DFT results

When K4ScNp3S8 in R-3m is calculated with r2SCAN+rVV10, the m*<sub>DOS</sub> (electrons) is 0.34 mₑ, the conduction-band effective DOS at 300 K is 5e+18 cm^-3, the energy offset of the next same-spin conduction band is 0.07 eV, the energy separation to the opposite-spin conduction band minimum is 0.35 eV, the effective hole mass is 1.2 mₑ and the hole DOS effective mass is 1.7 mₑ.
We ran DFT (r2SCAN) on SnGa<sub>3</sub>Pd<sub>4</sub>Y<sub>2</sub> in P-4m2, #115 and found that its mean Bader effective charge Q<sub>B</sub> of Y is 1.80 e, its mean Bader effective charge Q<sub>B</sub> of Pd is -1.01 e, its mean Bader effective charge Q<sub>B</sub> of Ga is 0.10 e and its mean Bader effective charge Q<sub>B</sub> of Sn is 0.15 e.
We ran DFT (r2SCAN) on dinickel germanide in P-62m, #189 and found that its shear modulus of elasticity is 57.5 GPa, its Young modulus is 156 GPa, its Poisson ratio (ν) is 0.36, its crystallographic density D<sub>x</sub> is 9.00 g/cm^3, its modulus of hydrostatic compression is 168 GPa and its Ranganathan–Ostoja-Starzewski anisotropy index is 2.4.
When C<sub>4</sub>H<sub>16</sub>B<sub>2</sub>N<sub>2</sub> in P-1, #2 is calculated with r2SCAN+rVV10, the mean atomic volume is 7.5 Å³/atom. When it is measured, the volume is 8.20 Å³/atom (103 K, diffraction).
When N<sub>2</sub>H<sub>8</sub>OsBr<sub>6</sub> in I4/mmm, #139 is calculated with r2SCAN+rVV10 shifted to the HSE06 gap, the refractive index at 589 nm (E ⊥ c) is 2.28 and the refractive index along the c axis at 589 nm is 2.56.
We ran DFT (r2SCAN) on Al<sub>3</sub>Zn<sub>4</sub>La<sub>2</sub>Si in P-4m2, #115 and found that its interband ε<sub>2</sub> at 3 eV is 17 and its interband ε<sub>2</sub> at 5 eV is 7.5.
When MgHgSe2 in P21/m is calculated with r2SCAN+rVV10, the 5d orbital population per Hg atom (occupied states) is 9.9, the mercury 5d band centre (filled states only, valence band top at zero) is -6.73 eV, the 4p orbital population per Se atom (occupied states) is 5.1 and the selenium 4p band centre (filled states only, valence band top at zero) is -2.30 eV.
We ran DFT (r2SCAN) on AgPd<sub>4</sub>Sc<sub>5</sub> in P4/mmm, #123 and found that its C<sub>11</sub> is 160 GPa, its C<sub>12</sub> is 90.6 GPa, its C<sub>13</sub> is 94.2 GPa, its C<sub>33</sub> is 145 GPa, its C<sub>44</sub> is 42.4 GPa and its C<sub>66</sub> is 43.0 GPa.
We ran r2SCAN+rVV10 on C<sub>7</sub>H<sub>16</sub>ClNO<sub>4</sub> in P2<sub>1</sub>, #4 and found that its nitrogen electric field gradient (V<sub>zz</sub>) is 2.31 ×10²¹ V/m², its EFG asymmetry parameter η at the N site is 0.98, its N quadrupolar coupling magnitude is 1.14 MHz, its highest zero-field quadrupole resonance frequency of the N nuclei is 1.14 MHz, its chlorine electric field gradient (V<sub>zz</sub>) is -2.96 ×10²¹ V/m² and its EFG asymmetry parameter η at the Cl site is 0.81.
We ran DFT (r2SCAN) on Ti<sub>2</sub>AcNaO<sub>6</sub> in Imm2, #44 and found that its b-axis electron effective mass is 0.58 mₑ, its effective mass of electrons along the crystallographic a axis is 1.1 mₑ and its electron effective mass m<sub>e</sub>* along the c direction is 1.1 mₑ.
When Ba2Cu4GeSb3 in P-4m2 is calculated with DFT (r2SCAN), the ΔH<sub>f</sub> is -0.50 eV/atom.
When Al<sub>8</sub>Hf<sub>3</sub>Y in R3m, #160 is calculated with DFT (r2SCAN), the DOS at the Fermi level is 0.36 per eV per atom.